Calculated properties

According to r2SCAN meta-GGA, TlAgCdS2 (space group P2/c) (on the lattice of KAgCdS2) has a computed band gap of 1.70 eV. According to HSE06 hybrid DFT, monoclinic MoO₆Sr₃ (space group P2₁/c, no. 14) (biaxial ε_∥ = -2%, (100) plane) has a computed band gap of 3.73 eV. At the vdW-DF2 level, Sc4In2BN7 (space group I4mm) shows a density of states within about 0.4 eV of the Fermi level of 0.233 states/eV per atom. According to HSE06 hybrid DFT, Al₂C₃Ti₅ MAX phase (+2% [112̄0] uniaxial strain, lateral dimensions fixed) has a computed band gap of 0.00 eV. According to r2SCAN meta-GGA, tetragonal Al₅AsP₂Sb₂ (space group I4̄m2, no. 119) has a volume of 24.3 Å³ per atom. At the vdW-DF3-opt2 level, tetragonal AgCu₂I₄ (space group P4̄2m, no. 111) (biaxial ε_∥ = -1%, (110) plane) shows a computed band gap of 0.00 eV. At the r2SCAN meta-GGA level, Na2Li2MgZnTe4 (space group Cm) (+3.6% uniaxial strain along [010], other dimensions held) shows a hole mass (harmonic mean over directions) of 0.597 m_e, an energy relative to the unstrained cell of 5.677 meV/atom and a uniaxial stress, positive in tension of 1.793 GPa. At the GGA-PBEsol level, rhombohedral AlCr₂O₆Sc (space group R3, no. 146) shows a magnetic moment of 0.60 μB per atom. At the N12 level, monoclinic As₃PSn₂Zn₂ (space group C2, no. 5) shows a formation energy of -0.16 eV per atom. According to GGA-PBEsol, hexagonal AsHf₆P₂ (space group P6̄2m, no. 189) has a computed band gap of 0.00 eV. According to r2SCAN meta-GGA, hexagonal La₃NbSb₅ (space group P6₃/mcm, no. 193) has a computed band gap of 0.00 eV. At the AM05 level, orthorhombic Ba₂BiO₆Ta (space group Pmm2, no. 25) (remark: doubtful: it includes the strain energy of another functional's geometry) shows a formation energy of -2.39 eV per atom. At the HSE06 hybrid DFT level, tetragonal Ag₅Au₂ (space group I4/mmm, no. 139) (biaxial ε_∥ = -1%, (100) plane) (remark: doubtful: the k-mesh, or the interpolation on it, may be too coarse) shows a density of states within about 0.2 eV of the Fermi level of 0.193 states/eV per atom. According to r2SCAN meta-GGA, rhombohedral Fe₃MnSi₄ (space group R3, no. 146) (biaxial ε_∥ = +1.6%, (0001) plane) has a density of states within about 0.2 eV of the Fermi level of 0.588 states/eV per atom, a spin polarisation near the Fermi level of -77.06 % and a largest spin moment on one atom of 1.965 μB. According to HSE06 hybrid DFT, trigonal AlCuNi (space group P3m1, no. 156) has a density of states within about 0.2 eV of the Fermi level of 0.383 states/eV per atom. According to WC, orthorhombic BiGeSe₂Y₄ (space group Imma, no. 74) has a density of states within about 0.4 eV of the Fermi level of 0.288 states/eV per atom. According to rMGGAC, tetragonal CFe₂SnV (space group P4/mmm, no. 123) (remark: not the ground state) has a density of states within about 0.2 eV of the Fermi level of 0.640 states/eV per atom, a spin polarisation near the Fermi level of -70.72 % and a largest spin moment on one atom of 2.368 μB. At the rSCAN level, rhombohedral C₂SiTi (space group R3m, no. 160) (R3m configuration, 38% heteroatomic pairs) (remark: doubtful: it includes the strain energy of another functional's geometry) shows an energy relative to the R3m order with 25% unlike pairs of 22.24 meV/atom. At the PET-OMat-S (machine-learned potential) level, orthorhombic Au₂Fe₄Pd (space group Cmmm, no. 65) shows a volume of 14.6 Å³ per atom. At the GGA-PBEsol level, hexagonal Hf₂N₂Se (space group P6₃/mmc, no. 194) shows a volume of 14.6 Å³ per atom. At the PET-OMat-S (machine-learned potential) level, rhombohedral Nb₇Ni (space group R3̄m, no. 166) (uniaxial strain ε = -1% along [112̄0]) shows an energy relative to the unstrained cell of 0.394 meV/atom and a uniaxial stress, positive in tension of -0.728 GPa. At the GGA-PBEsol level, Hg4STe3 (space group P-43m) (+1.5% biaxial strain in the (001) plane) shows a computed band gap of 0.00 eV. According to r²SCAN+rVV10, hexagonal O₃W (space group P6/mmm, no. 191) has a volume of 10.6 Å³ per atom. Measurements on O3W (P21/c) find a volume of 13.22 Å³/atom (diffraction). At the HSE06 hybrid DFT level, monoclinic AgAsCuO₃ (space group Pc, no. 7) shows a volume of 13.6 Å³ per atom.